Simulation summary

Formula & Space group & System & expt. & Method & Remark & Result \\
\hline
AuMg5 & P-62m & - & - & HSE06 & without LO-TO splitting & highest zone-center phonon 294 cm⁻¹ \\
Mg2NiO3 & Immm & -1.5% uniaxial strain along [100], other dimensions held & - & PBEsol & - & magnetic moment 0.00 μB per atom \\
γ-titanium aluminide & - & - & TiAl (tetragonal P4/mmm): a = 2.831, c = 4.067 Å (phase in multiphase Ta-doped Ti-Al alloy, XRD Rietveld refinement); TiAl (γ, L1_0, P4/mmm): density 3.837 g/cm³ & PBEsol & - & density 3.928 g/cm³; mean distance to the nearest neighbour 2.751 Å; lattice constant a 3.318 Å; lattice constant c 2.875 Å; mean distance from the Ti site to its 14 nearest neighbours 2.931 Å \\
FeMn₄ & I4/m & under 12 GPa & - & r2SCAN+SOC & - & magnetic moment 0.00 μB per atom \\
Cu₃In & P6₃/mmc & - & - & r²SCAN & - & phonon-limited resistivity at 300 K 5.5 μΩ cm \\
LiLaPtSn & F4̄3m & - & - & PBEsol & doubtful & static dielectric constant 32.6 \\
Ti₄RhPd & P4/mmm & - & - & mBEEF & - & formation energy -0.61 eV per atom \\
Pb4SSeTe2 & R-3m & - & - & PBEsol & - & elastic constant C33 70.62 GPa; elastic constant C44 46.73 GPa; Poisson's ratio (Hill average) 0.261; longitudinal speed of sound in a polycrystal 3.273 km/s; transverse speed of sound in a polycrystal 1.863 km/s; elastic Debye temperature 198.3 K \\
CsRbGeBr₂Cl₂ & I4mm & - & - & HLE17 & - & electron effective mass 0.27 electron masses \\
TiWRhAl3 & Amm2 & - & - & GAM & - & formation energy -0.37 eV per atom \\
V₅Ru & Cmmm & - & - & PBEsol & - & density of states within about 0.2 eV of the Fermi level 0.952 states/eV per atom \\
Nb₂Ag & I4/mmm & - & - & r²SCAN & doubtful & mean Fermi velocity 5.376 10⁵ m/s \\
PtIn2 & Fm-3m & -1.2% biaxial strain in the (111) plane & - & BLYP & - & density of states within about 0.2 eV of the Fermi level 0.462 states/eV per atom; mean Fermi velocity 9.319 10⁵ m/s; energy relative to the unstrained cell 1.931 meV/atom; mean in-plane stress, positive in tension -1.131 GPa \\
AuAsSe & Cm & - & - & MS2 & - & density of states within about 0.2 eV of the Fermi level 0.297 states/eV per atom \\
GaAl₃As₂Bi₂ & P3m1 & with the lattice vectors of GaAl₃As₂Sb₂ & - & PBEsol & without LO-TO splitting & highest zone-center phonon 363 cm⁻¹ \\
Ta₃Co & P4/mmm & - & - & HSE06 & - & elastic Debye temperature 260.0 K \\
LiFeI₄ & I4̄ & - & - & HISS & not the ground state & hole mass (harmonic mean over directions) 0.905 m_e; shear modulus (Hill average) 2.56 GPa; Young's modulus (Hill average) 6.30 GPa; elastic constant C11 6.17 GPa; elastic constant C12 0.86 GPa; elastic constant C13 4.10 GPa \\
Sn₂Ge₃Se₂Te₂S & Cm & - & - & MS1 & doubtful: it includes the strain energy of another functional's geometry & energy of mixing from Sn2Ge3Se2Te3 and Sn2Ge3Se2S3 in the Cm structure 21.56 meV/atom \\
rhombohedral potassium niobate & - & - & KNbO3 (orthorhombic, Amm2): density 4.617 g/cm³ & r²SCAN & - & lattice constant a 5.680 Å; lattice constant c 6.984 Å; density 4.596 g/cm³; mean distance to the nearest neighbour 2.065 Å \\
CuCdHgAs₂O₈ & P1 & - & - & r²SCAN & doubtful & hole mass (harmonic mean over directions) 2.485 m_e \\
ordered Mg₀.₂₅Cd₁.₇₅C & P4̄3m & - & - & MACE-MPA-0 (machine-learned potential) & - & formation energy 1.00 eV per atom \\
Y₂NS & P6₃/mmc & - & - & r²SCAN & - & resistivity from phonons at 300 K (in the basal plane) 29.35 μΩ cm; resistivity from phonons at 300 K (along c) 140.7 μΩ cm; electron-phonon coupling constant λ 0.554; electrons' mean free path at 300 K 4.684 nm \\
Sc₄TiVNi₆ & C2/m & with the lattice vectors of Sc₄TiVPd₆ & - & PBEsol & without LO-TO splitting & highest zone-center phonon 256 cm⁻¹ \\
ZrIn₂Ga & I4/mmm & under 1.5 GPa & - & PET-MAD-S 1.6 (machine-learned potential) & - & volume 20.1 Å³ per atom \\
Ag₅H₄F & R3̄m & - & - & r²SCAN & - & hole mass (harmonic mean over directions) 0.257 m_e \\
CdPbSe₂ & P4/mmm & - & - & HSEsol & - & density of states within about 0.4 eV of the Fermi level 0.115 states/eV per atom; highest zone-centre vibration of the computed cell 125.2 cm⁻¹; energy of mixing from PbSe and CdSe in the Fm-3m structure 65.62 meV/atom \\
ZrTiSi & I4/mmm & - & - & r²SCAN & - & lattice constant a 3.778 Å; lattice constant c 14.76 Å; density 5.271 g/cm³; mean distance to the nearest neighbour 2.710 Å; shortest distance from Zr to its first shell of neighbours 2.765 Å; longest distance from Zr to its first shell of neighbours 2.828 Å \\
bismuth-I & - & ε_biax = +1.6% in the (112̄0) plane, all other strains zero & - & r²SCAN & - & density of states within about 0.2 eV of the Fermi level 0.078 states/eV per atom; energy relative to the unstrained cell 3.688 meV/atom; mean in-plane stress, positive in tension 0.977 GPa \\
TaNbMo₂P₄ & Amm2 & - & - & r²SCAN & - & formation energy -0.86 eV per atom \\
ScTiPt₄Al₂ & P4/mmm & with the lattice vectors of ScTiNi₄Al₂ & - & r2SCAN+rVV10 & - & density of states within about 0.2 eV of the Fermi level 0.516 states/eV per atom \\
W₂IrRh₅ & Amm2 & - & - & HSE06 & - & density of states within about 0.4 eV of the Fermi level 0.521 states/eV per atom; highest zone-centre vibration of the computed cell 253.9 cm⁻¹; energy of mixing from WIr3 and WRh3 in the P63/mmc structure -4.265 meV/atom \\
rock-salt PbSe & Fm-3m & +2.4% biaxial strain in the (110) plane & unstrained PbSe (Fm-3m): volume 28.71 Å³/atom (diffraction) & HSE12 & - & volume 30.2 Å³ per atom \\